| crystal | symmetry | theory | result | lab value |
|---|---|---|---|---|
| monoclinic Ca3Cr2Si4O14 | C2/c, no. 15 | r²SCAN+U | G-modulus 52.1 GPa; Young's modulus 135 GPa; ν 0.30; ρ_calc 3.50 g/cm³; bulk modulus of elasticity 109 GPa; elastic anisotropy index Aᵁ 1.4 | - |
| NaTm(SO4)2 | P21/m | r2SCAN | electron m* (∥ b) 0.99 m_0; electron effective mass along the a axis 3.4 m_0; effective mass of electrons along the ab-plane normal 50 m_0 | - |
| Zr3Ni8Au | P3m1 | r2SCAN | smallest nickel–nickel separation d_min 2.38 angstrom; minimum zirconium–nickel bond distance d_min 2.70 angstrom; minimum nickel–gold bond distance d_min 2.76 angstrom | - |
| tetragonal Cu8Zn | I4/mmm, no. 139 | r2SCAN | C_abs/V of a small sphere in water (400–700 nm) 29 μm²/μm³; C_abs/V of a small sphere in water (700–1350 nm) 0.69 μm²/μm³ | - |
| orthorhombic TaSeS2 | Pnma, no. 62 | r2SCAN | Drude plasma frequency 3.36 eV; Fermi-surface rms average of vF 7.64 ×10⁵ m/s; interconnect figure of merit ρλ 36.2 ×10⁻¹⁶ Ω m²; maximum plasma frequency 5.63 eV; ρλ along the most favorable axis 13.4 ×10⁻¹⁶ Ω m² | - |
| tetragonal NbPdBi | I4/mmm, no. 139 | r2SCAN | occupation n_6p per Bi atom 3.3; bismuth 6p band centre (filled states only, Fermi level at zero) -3.32 eV | - |
| Sr4NiRuO8 | Cmmm | r²SCAN+U | avg. Bader charge (Sr) 1.60 e; avg. Bader charge (Ni) 1.47 e; avg. Bader charge (Ru) 2.07 e; avg. Bader charge (O) -1.24 e | - |
| YSc2S2 | R-3m | r2SCAN | spectral extent of optical hyperbolicity 0.00 eV; average interband ε₂ between 800 and 2500 nm 32 | - |
| La2RhPt3P4 | P-4m2 | r2SCAN | avg. Bader charge (La) 1.65 e; avg. Bader charge (Rh) -0.29 e; avg. Bader charge (Pt) -0.66 e; avg. Bader charge (P) -0.26 e | - |
| hexagonal HfTa6Sn6 | P6/mmm, no. 191 | r2SCAN | ε2^inter(3 eV) 17; ε2^inter(5 eV) 14 | - |
| orthorhombic Sr2MgUS5 | Cmc2_1, no. 36 | HSE06 | theoretical band-gap energy 2.34 eV | - |
| orthorhombic CuAuZn2 | Pmmn, no. 59 | r2SCAN | volume per atom 14.1 A^3/atom | CuAuZn2 (Fm-3m): volume 14.26 Å³/atom (diffraction) |